Calculated properties

Task: estimate the vdW-DF-cx result for hcp Er.
Answer: lattice constant a 3.519 Å and lattice constant c 5.460 Å
As measured, Er (P63/mmc) has a = 3.559, c = 5.585 Å (hcp, 297 K).

Task: estimate the BEEF-vdW result for wurtz-stannite AgCd2GaS4.
Answer: volume 24.7 Å³/atom
In the lab, it shows a volume of 23.30 Å³/atom (293 K, diffraction).

Q: What does DFT (r2SCAN) give for NdScO3 [Pnma]?
A: The elastic constant C33 is 294 GPa, the elastic constant C44 is 89.9 GPa and the elastic constant C66 is 107 GPa.

Q: What does PBE0 give for spinel CdCr2Se4 [Fd-3m]?
A: The calculated least direct gap is 2.29 eV.
In the lab, CdCr2Se4 (Fd-3m) shows a band gap of 1.16 eV (20 K).

Q: What does DFT (r2SCAN) give for K3CdB5O10 [P21/c]?
A: The volume is 13.7 Å³/atom.
Experiment gives it a volume of 13.75 Å³/atom (296 K, diffraction).

Task: estimate the revPBE result for Nd2Ti2O7 [P21].
Answer: static dielectric constant 42.8
As measured, Nd2Ti2O7 (P21) has a static permittivity of 36.5 (ceramic, at 9.1 GHz).

Task: estimate the r²SCAN+D4 result for β-CdTeO3 [Pnma].
Answer: lattice constant a 7.425 Å, lattice constant b 14.506 Å and lattice constant c 11.027 Å
Experiment gives it a = 7.458, b = 14.522, c = 11.046 Å (293 K, diffraction, on the paper's own axes).

Task: estimate the optB88-vdW result for Sc5Ga3 [P63/mcm].
Answer: volume 20.8 Å³/atom

Q: What does DFT (r2SCAN) give for KV2O4(IO3)3 [Ima2]?
A: The volume is 15.1 Å³/atom.
Experiment gives KV2O4(IO3)3 (Ima2) a volume of 15.30 Å³/atom (293 K, diffraction).

Q: What does DFT (r2SCAN) give for YAu3 [Pmmn]?
A: The volume is 19.8 Å³/atom.

Task: estimate the vdW-DF2 result for EuIrGe3 [I4mm].
Answer: spin moment of Eu 6.79 μB

Q: What does PBE0 give for L12 UAl3?
A: The lattice constant a is 4.288 Å.
As measured, it has a = 4.262 Å (L1_2).

Task: estimate the DFT (LDA) result for orthorhombic PtGe.
Answer: formation energy -0.51 eV/atom
Experiment gives it a formation enthalpy of -90.79 kJ/mol (direct synthesis calorimetry).

Task: estimate the r²SCAN+rVV10 result for ferruccite (NaBF4).
Answer: formation energy -3.21 eV/atom
Experiment gives it a formation enthalpy of -1844.7 kJ/mol (298 K).

Task: estimate the B3LYP result for rutile MnF2 [P42/mnm] (remark: the highest of several in any direction).
Answer: LO phonon at Γ 476 cm⁻¹

Q: What does PET-OMATPES (a learned potential that was trained on r²SCAN), at its own relaxed structure and not DFT's give for rock-salt NaI?
A: The volume is 33.5 Å³/atom.
Experiment gives it a volume of 33.90 Å³/atom (diffraction).